Calculated properties

[r²SCAN] Ag8Ta7PoF48 [Cmmm]: calculated band-gap energy = 0.12 eV
[r2SCAN+rVV10] (11-20) Pt2BP7F24 surface [R3m, No. 160]: ionization potential (IP) = 6.95 eV
[HSE] Sr4Bi6O13 [Amm2, No. 38], without spin polarization: D_calc = 7.20 g/cm³
[r²SCAN] Ti9Ta11Ge8C16 [R-3m], (0001) surface, slab: large: r²SCAN ΔE_ads(F) = -0.62 eV
[r²SCAN] Ca2Nb2O7 [P21], interstitial He: single-atom helium binding energy in the host = -0.37 eV, change in cell volume induced by one extra helium atom = 2.7 Å3, total magnetic moment of the cell with one extra He atom relative to the pristine cell = 0.00 Bohr magnetons
[r2SCAN+rVV10] Cu3In2GaSe6 [C2]: formation energy from the elements = -0.54 eV atom⁻¹
[r²SCAN] HgCd2SiO5 [P4/nmm, No. 129]: magnetic moment = 0.00 μB per atom
[r²SCAN] TaMo4Ga [Cmmm]: magnetic moment = 0.00 μB per atom
[r²SCAN] KC2Sb [P21/m]: B0 = 35 GPa
[r2SCAN+rVV10] CsRbAg2PdTe3 [P21/m, No. 11]: formation energy from the elements = -0.62 eV atom⁻¹
[r2SCAN+rVV10] Ba2Ni [C2/m, No. 12]: largest atomic magnetic moment = 0.37 Bohr magnetons, saturation magnetisation μ_0M_s = 0.00 T, abs(P(EF)) = 0.00 %, energy change from FM to the most stable non-FM ordering = -8 meV per magnetic atom
[r²SCAN] (1 0 0) BeGa2O4 surface [Pnma, No. 62]: surface energy σ = 1.63 J/m²
[r2SCAN+rVV10] AgCuBeSiTe4 [I-4, No. 82]: cell volume per atom = 26.1 Å³ per atom
[r²SCAN] KH2PO4 [Fdd2, No. 43]: formation energy from the elements = -1.96 eV atom⁻¹; vs observed: KH2PO4 (I-42d): formation enthalpy = -1568 kJ/mol (298.15 K, National Bureau of Standards evaluation)
[r²SCAN] Hf2Sn2N [P-3m1, No. 164]: D_calc = 10.01 g/cm³, decomposition energy (negative if stable) = 169 meV per atom, cohesive energy = 5.59 eV atom⁻¹, Fermi-level density of states = 0.33 per eV per atom
[r²SCAN] palmierite-type Sr3V2O8, neutral missing oxygen atom: total magnetic moment difference (cell with one vacancy minus perfect cell) = 0.00 Bohr magnetons